First-principles data

At the HSE06+BSE level, rocksalt AgCl (remark: doubtful: the pseudopotential, basis or grid may have caused an error) shows a refractive index at 589 nm with excitons of 2.416. Measurements on it find a refractive index of 2.07 (chlorargyrite, at 589 nm, cubic).

At the HSE06+BSE level, zincblende MgSe (space group F-43m, cubic) (pressurized to 0.5 GPa) shows a refractive index at 589 nm with excitons of 2.444. In experiments on MgSe (rock salt, Fm-3m) at ambient pressure, the refractive index is 2.44 (at 589 nm).

At the HSE06+BSE level, Ba2CaS3 (space group P-3m1) shows a refractive index at 589 nm with excitons of 2.441.

According to HSE06+BSE, MgZnS2 (space group P3m1) (at 2 GPa) has a refractive index at 589 nm with excitons of 2.417.

According to HSE06+BSE, GaAl2N3 (space group Cmc21) has a refractive index at 589 nm with excitons of 2.220. As measured, GaAl2N3 (alloy, P63mc) has a refractive index of 2.174 (film, in the basal plane, prism coupling at 632.8 nm).

At the HSE06+BSE level, Ba2ScTaO6 (space group I4/m) (on the lattice of Sr2ScTaO6) shows a refractive index at 589 nm with excitons of 2.249.

According to HSE06+BSE, LaH2I (space group P-3m1, trigonal) ([11-20]–[0001] shear strain: +1.8%) has a refractive index at 589 nm with excitons of 2.562.

According to HSE06+BSE, monoclinic CaGe2O5 has a refractive index at 589 nm with excitons of 1.974.